DFT results

Compound & Space group & System & experiment & Functional & Remark & Result \\
\hline
In₄PdNi & P4/mmm, #123 & - & - & PET-OMat-S (machine-learned potential) & - & lowest optical phonon at the zone centre (negative if imaginary) 77.32 cm⁻¹ \\
In₄NP₂As & Cm, #8 & - & - & MACE-MPA-0 (machine-learned potential) & - & shear modulus (Hill average) 26.39 GPa; Young's modulus (Hill average) 70.37 GPa; Poisson's ratio (Hill average) 0.333; Vickers hardness (empirical estimate) 3.985 GPa; longitudinal speed of sound in a polycrystal 4.475 km/s; transverse speed of sound in a polycrystal 2.238 km/s \\
TaNbF8 & Cmmm & - & - & rVV10 & doubtful: it relaxed to a cell whose proportions differ from the given one's by over 8% & volume 13.4 Å³/atom \\
Zn₃CuAgLa & P6̄m2, #187 & - & - & SCAN+rVV10 & - & density of states within about 0.2 eV of the Fermi level 0.484 states/eV per atom \\
PdScAs & F4̄3m, #216 & lattice fixed to that of ScPdSb & - & DFT-HSE06 & - & computed band gap 0.25 eV \\
InPtZr & P6̄2m, #189 & - & - & HSEsol & - & density of states within about 0.2 eV of the Fermi level 0.197 states/eV per atom \\
Zn₂CdMgS₄ & P4̄2m, #111 & - & - & mBEEF & - & volume 22.1 Å³/atom \\
Cr2In & I4/mmm & - & - & PET-OMat-S (machine-learned potential) & - & bulk modulus 85 GPa \\
La2Ba2S3OCl2 & Pm & - & - & DFT-HSE06 & - & formation energy -2.45 eV/atom \\
hexagonal cadmium sulfide & - & -2% uniaxial deformation along [0001] & unstrained CdS (hexagonal, P63mc): density 4.82 g/cm³ (298 K); unstrained CdS (wurtzite, P63mc): a = 4.13, c = 6.69 Å & DFT-r2SCAN & - & lattice constant a 4.192 Å; lattice constant c 6.631 Å; density 4.755 g/cm³; mean distance to the nearest neighbour 2.541 Å; shortest distance from S to its first shell of neighbours 2.541 Å; longest distance from S to its first shell of neighbours 2.542 Å \\
InGaBAlP₄ & Pm, #6 & - & - & AM05 & - & computed band gap 0.58 eV \\
AuCu2Zn & P4/mmm & - & - & DFT-PBEsol & - & phonon-limited resistivity at 300 K 4.7 μΩ cm \\
PdNiCo₄Y₆ & I4/mmm, #139 & +2.4% uniaxial deformation along [100] & - & DFT-HSE06 & - & volume 20.9 Å³/atom \\
In₄HgAs₄Se & R3m, #160 & - & - & AM05 & - & computed band gap 0.00 eV \\
Ga₂Ni₂MgLa & P3̄m1, #164 & - & - & DFT-r2SCAN & - & density of states within about 0.2 eV of the Fermi level 0.569 states/eV per atom \\
Pt₄MoW & P4/mmm, #123 & +1.6% uniaxial deformation along [001] & - & PBEsol+SOC & - & density of states within about 0.2 eV of the Fermi level 0.672 states/eV per atom \\
SnMg₂SiP₄ & I4̄, #82 & - & - & rVV10 & - & hole mass (harmonic mean over directions) 0.437 m_e; shear modulus (Hill average) 30.66 GPa; Young's modulus (Hill average) 79.18 GPa; elastic constant C11 94.65 GPa; elastic constant C12 46.67 GPa \\
chalcopyrite magnesium silicon phosphide & - & +1% uniaxial deformation along [100] & unstrained MgSiP2 (I-42d): volume 20.65 Å³/atom (diffraction) & DFT-r2SCAN & - & volume 20.8 Å³/atom \\
LuLa₃S₄F₄ & Imm2, #44 & - & - & r2SCAN-L & - & computed band gap 2.24 eV \\
AlInN₂ & I4̄2d, #122 & - & - & PBEsol on HSE06 bands+SOC & - & hole mobility at 300 K (in the basal plane) 32.26 cm²/(V s); hole mobility at 300 K (along c) 53.92 cm²/(V s); hole mobility at 300 K (along the stress) 53.92 cm²/(V s); hole mobility at 300 K (across the stress, on average) 32.26 cm²/(V s) \\
Be₂Si₂BiSb₃ & C2, #5 & - & - & DFT-HSE06 & doubtful: it includes the strain energy of another functional's geometry & formation energy 0.08 eV/atom \\
RhFr₂F₅ & P4/mmm, #123 & - & - & r2SCAN+D3(BJ) & - & largest spin moment on one atom 0.000 μB \\
Al₂In₅As₄P₃ & R3m, #160 & - & - & DFT (LDA) & - & volume 24.9 Å³/atom \\
Hg₃Cd₄S₆Se & R3m, #160 & - & - & HISS+SOC & - & computed band gap 0.91 eV \\